With r²SCAN, we obtain for Ba8Bi2O11 (P21/c, no. 14) an average volume per atom of 20 Å^3/atom. Calculations on MnFe2B (Pnma, no. 62) with r²SCAN yield an average volume per atom of 10 Å^3/atom. Calculations on Ru3B (P-31m, no. 162) with r²SCAN yield an average volume per atom of 12 Å^3/atom. With r2SCAN+rVV10, we obtain for Ba2CeN2 (C2/m, no. 12) an average volume per atom of 25 Å^3/atom. With r2SCAN+rVV10, we obtain for GaTe (R-3m, no. 166) an average volume per atom of 30 Å^3/atom. Experiment gives GaTe (C2/m) a volume of 29.94 Å³/atom (diffraction). With r²SCAN, we obtain for Cr11FeSi24 (C222, no. 21) an average volume per atom of 12 Å^3/atom. With HSE06, we obtain for ordered Sc0.25Ga0.25Al0.5N (Cmc21, no. 36) an average volume per atom of 12 Å^3/atom. Calculations on Sc4TaC4 (C2/m, no. 12) with r²SCAN yield an average volume per atom of 14 Å^3/atom.